Calculated properties

Ti2SiCrC4 (space group P3m1) by r2SCAN meta-GGA → calculated density 3.890 g/cm³, average distance from each atom to its closest neighbor 1.952 Å, lattice parameter a 3.234 Å, lattice constant c 21.10 Å, average Cr-site bond length (4 nearest neighbors) 1.952 Å
CrTi5ZrN7 (space group R3m) by DFT-LDA → D(E) averaged from about 0.4 eV below to about 0.4 eV above EF 0.415 states/eV per atom, spin polarisation of the electronic states near the Fermi level 4.13 %, largest local spin magnetic moment μ_spin 2.051 Bohr magnetons
Ba2SrY3Ag3Al3 (space group Imm2) by HSE12 → mean atomic volume 29 Å³/atom
CdF2 (space group Pnma) by DFT (PBEsol) → mean atomic volume 12 Å³/atom; vs lab value: CdF2 (Fm-3m): volume 13.03 Å³/atom (diffraction)
Mn6Ga2Al (space group C2/m) by DFT (PBEsol) (remark: doubtful) → D(E) averaged from about 0.2 eV below to about 0.2 eV above EF 1.041 states/eV per atom, spin polarisation of the electronic states near the Fermi level 14.46 %, largest local spin magnetic moment μ_spin 0.892 Bohr magnetons
Tl3NbO4 (space group I-42m) by r2SCAN meta-GGA → calculated band-gap energy 1.8 eV
MgPbSSe (space group P-6m2) by GW (G0W0@PBE) → calculated direct band gap 1.401 eV
CaB2Se4 (space group I4/m) by r2SCAN meta-GGA → average electron effective mass 0.86 m0
Sr3Mg3In2Ga (space group P-62m) by PET-OMAD-S (machine-learned potential) → bulk modulus 32 GPa
Co8Ag (space group I4/mmm) by EAM (force field) → Voigt–Reuss–Hill shear modulus 53.40 GPa, Young's modulus (Voigt–Reuss–Hill average) 144.3 GPa, elastic stiffness constant C11 252.8 GPa, elastic stiffness constant C12 89.48 GPa, elastic stiffness constant C13 144.4 GPa, elastic stiffness constant C33 194.1 GPa
In5P2BiSb2 (space group R3m) by r2SCAN meta-GGA → calculated band-gap energy 0.0 eV
Sr2AsF (space group R-3m) by HISS (remark: without LO-TO splitting) → highest Γ-point phonon frequency 195 cm⁻¹
P4S9 (space group P2_1/c), -1% axial strain in the [100] direction by rVV10 → energy relative to the unstrained structure 0.127 meV atom⁻¹, longitudinal stress in uniaxial tension (+) or compression (−) -0.161 GPa
MgMn4Se2Te3 (space group I-4m2) by r2SCAN meta-GGA → net magnetization 2.0 Bohr magnetons per atom
MgCu2HfTe4 (space group I-42m) by WC (remark: doubtful) → average electron effective mass 0.54 m0
hcp Co (space group P6_3/mmc), -0.8% axial strain in the [1-100] direction by DFT (PBEsol) → net magnetization 1.5 Bohr magnetons per atom; vs lab value: unstrained Co (hcp, P63/mmc): saturation moment per atom 1.71 μB
FeRh2Al3 (space group P4/mmm), under +3.6% shear between [100] and [001] by r2SCAN meta-GGA → D(E) averaged from about 0.2 eV below to about 0.2 eV above EF 0.358 states/eV per atom, energy relative to the unstrained structure 6.852 meV atom⁻¹, shear stress τ 4.832 GPa
C18H19I2FeN6O3S2 (space group Cc) by optPBE-vdW (remark: doubtful) → ΔHf -0.2 eV atom⁻¹
Co4N (space group Pm-3m) by r2SCAN meta-GGA → elastic stiffness constant C44 40.23 GPa, largest local spin magnetic moment μ_spin 2.087 Bohr magnetons, Hill-averaged Poisson ratio 0.363, longitudinal sound velocity vl (polycrystalline) 6.317 km s⁻¹, polycrystalline transverse sound velocity 2.933 km s⁻¹, Debye characteristic temperature from elastic data 453.5 K; vs lab value: Co4N (Pm-3m): ordered moment 1.75 μB (film, for Co, 17 K, polarised neutron reflectivity at 0.5 T)
PtPdNi3 (space group Imm2) by MACE-MPA-0 (machine-learned potential) → ΔHf 0.0 eV atom⁻¹
Pd6PbSb (space group C2/m), P4/mmm order by TM → D(E) averaged from about 0.4 eV below to about 0.4 eV above EF 0.446 states/eV per atom
Sc4In3N7 (space group I4/mmm), I4/mmm order with 19% unlike pairs by vdW-DF-C09 (remark: doubtful: it includes the strain energy of another functional's geometry) → ΔHf -1.4 eV atom⁻¹
MgMnO2 (space group P21/m), +2.25% shear strain between [100] and [010] by r2SCAN meta-GGA → largest local spin magnetic moment μ_spin 4.462 Bohr magnetons, energy relative to the unstrained structure 1.338 meV atom⁻¹, shear stress τ 1.889 GPa
Ga3AlNP3 (space group Amm2) by r2SCAN meta-GGA → ΔHf -0.5 eV atom⁻¹
Mo2CrMn3 (space group R-3m) by DFT (PBEsol) → lattice parameter a 4.716 Å, lattice constant c 11.36 Å, calculated density 9.309 g/cm³, average distance from each atom to its closest neighbor 2.460 Å
Ga4SiC4 (space group P6_3mc) by r2SCAN meta-GGA → mean atomic volume 12 Å³/atom
VTaCoSi2 (space group I-4m2), in the unit cell of ZrTaCoSi2 by MS0 → D(E) averaged from about 0.2 eV below to about 0.2 eV above EF 0.525 states/eV per atom, spin polarisation of the electronic states near the Fermi level 12.74 %, largest local spin magnetic moment μ_spin 2.186 Bohr magnetons
FeCoPtNi (space group P2/m), -1% (100) biaxial strain by DFT (PBEsol) → mean atomic volume 12 Å³/atom
VFeCoPd (space group Pmmm) by r2SCAN meta-GGA (remark: doubtful) → net magnetization 0.5 Bohr magnetons per atom
NiZn3 (space group I4/mmm) by DFT (PBEsol) → calculated band-gap energy 0.0 eV
InLuGe2O7 (space group C2/m) by BEEF-vdW → mean atomic volume 14 Å³/atom
C6H6N2O2Te (space group P-1) by HSE06+D3(BJ) (remark: doubtful: it includes the strain energy of another functional's geometry) → ΔHf -0.1 eV atom⁻¹